Calculated properties

antifluorite K₂Te, under 1 GPa; hybrid DFT (HSE06); calculated direct gap Eg,dir 3.044 eV
Li2TaNbO6 (I4mm), +0.75% biaxial strain in the (001) plane; HSE06@PBE; calculated bandgap energy 3.9 eV
HfTaTi2O8 (Pmmm); DFT (r2SCAN); crystallographic density Dx 7.085 g/cm³; ⟨dNN⟩ 1.999 angstrom; lattice constant a 3.076 angstrom; b 6.628 angstrom; lattice parameter c 6.704 angstrom; average Ta-site bond length (6 nearest neighbors) 1.998 angstrom
tetragonal AlAgTe₂ (P4̄2₁m); DFT (PBE); average volume per atom 26 Å3/atom [measured: AlAgTe2 (I-42d): volume = 29.31 Å³/atom (diffraction)]
rhombohedral GaPSe₃ (R3̄); DFT (LDA); average volume per atom 22 Å3/atom
Cd2SeTe (P-4m2); RPBE; calculated bandgap energy 0.7 eV
4H-SiC, relaxed from P63mc polymorph 1; MACE-MPA-0 (machine-learned potential); structural energy difference relative to the P3m1 form 1.40 meV/atom
tetragonal W₂PtGe₅ (P4/mmm); DFT (r2SCAN); density of states within about 0.2 eV of the Fermi energy 0.704 states/eV per atom
hexagonal TaNbTiN₃ (P6̄m2), +2% strain along the [112̄0] axis, no transverse cell relaxation; DFT (PBEsol); calculated bandgap energy 0.0 eV
orthorhombic Pb₂InNbO₆ (Amm2); DFT (r2SCAN) (remark: doubtful); hole eff. mass (directional harmonic avg.) 0.720 m₀
cubic NaSn₃ (Pm3̄m), -2.4% [001] uniaxial strain; DFT (PBEsol) (remark: doubtful); ⟨vF⟩ 7.092 10⁵ m/s; strain energy per atom 2.184 meV/atom
monoclinic Ti₂Mo₃Ni (Cm); DFT (PBEsol); density of states within about 0.2 eV of the Fermi energy 1.161 states/eV per atom
trigonal TiO₂ (P3₁21), fixed SnO₂ cell; DFT (PBEsol); static dielectric constant ε0 9 [measured: unstrained TiO2 (rutile, P42/mnm): static permittivity = 96 (293 K, at 3 GHz)]
trigonal HgTiNSb (P3m1), under 4 GPa; DFT (PBE) (remark: doubtful); density of states within about 0.2 eV of the Fermi energy 0.130 states/eV per atom
cubic LiI; DFT (PBEsol); average volume per atom 26 Å3/atom [measured: volume = 27.00 Å³/atom (diffraction)]
B2 NaCl (Pm3̄m); DFT (r2SCAN); hole eff. mass (directional harmonic avg.) 1.235 m₀
Mg2AuGe (F-43m), on the lattice of Mg2CuGe; rSCAN; density of states within about 0.2 eV of the Fermi energy 0.478 states/eV per atom; ⟨vF⟩ 8.217 10⁵ m/s
rhombohedral ordered InP₀.₅Sb₀.₅ (R3m); PET-OMat-S (machine-learned potential); average volume per atom 31 Å3/atom
monoclinic Cd₇SeSTe₅ (Cm); HSEsol; calculated bandgap energy 1.2 eV
rhombohedral LaScAl₂O₆ (R32); DFT (LDA); electron effective mass m* 2.01 m₀
cubic Ba₂TiZrO₆ (Fm3̄m); rigid-ion Morse (force field); average volume per atom 14 Å3/atom
TaCr2 (P63/mmc), at 20 GPa; DFT (r2SCAN); lowest optical phonon frequency at Γ (imaginary shown as negative) 92.87 cm-1
vacancy-ordered double perovskite Cs₂PtCl₆, -0.5% [111] uniaxial strain; PET-MAD-S 1.6 (machine-learned potential); average volume per atom 31 Å3/atom [measured: unstrained Cs2PtCl6 (Fm-3m): volume = 29.35 Å³/atom (diffraction)]
cubic InBr (Pm3̄m); DFT (PBE); average volume per atom 32 Å3/atom [measured: InBr (Cmcm): volume = 32.67 Å³/atom (diffraction)]
rhombohedral ordered AgBr₀.₅I₀.₅ (R3m); DFT (PBEsol); crystallographic density Dx 5.576 g/cm³; ⟨dNN⟩ 2.703 angstrom; lattice constant a 4.471 angstrom; lattice parameter c 21.80 angstrom; average Ag-site bond length (4 nearest neighbors) 2.735 angstrom
GeSi2O6 (C222), -1% uniaxial strain along [001]; DFT (r2SCAN) (remark: doubtful); hole eff. mass (directional harmonic avg.) 2.776 m₀
monoclinic TiHf₂SiO₈ (Pm); PET-OMat-S (machine-learned potential); average volume per atom 11 Å3/atom
BaPbTi2O6 (P4/mmm), on the lattice of SrPbTi2O6; DFT (r2SCAN); calculated bandgap energy 2.3 eV
monoclinic K₂PbSnO₃ (C2), (001)-plane biaxial strain: +1%; SevenNet-l3i5 (machine-learned potential); strain energy per atom 0.467 meV/atom; average in-plane normal stress (+ tensile, − compressive) 0.326 GPa
BAs, free-standing 2D crystal; PBEsol+D3(BJ) (remark: without LO-TO splitting); top zone-centre optical mode 842 cm-1
rhombohedral Sr₂N (R3̄m), +0.8% [0001] uniaxial strain; WC; density of states within about 0.2 eV of the Fermi energy 0.286 states/eV per atom; ⟨vF⟩ 5.200 10⁵ m/s; strain energy per atom 0.293 meV/atom; tension-positive uniaxial stress 0.458 GPa
cubic RuNi₂Si (Fm3̄m); MACE-MPA-0 (machine-learned potential); elastic constant C11 121.2 GPa; elastic constant C12 222.7 GPa; elastic constant C44 -7.40 GPa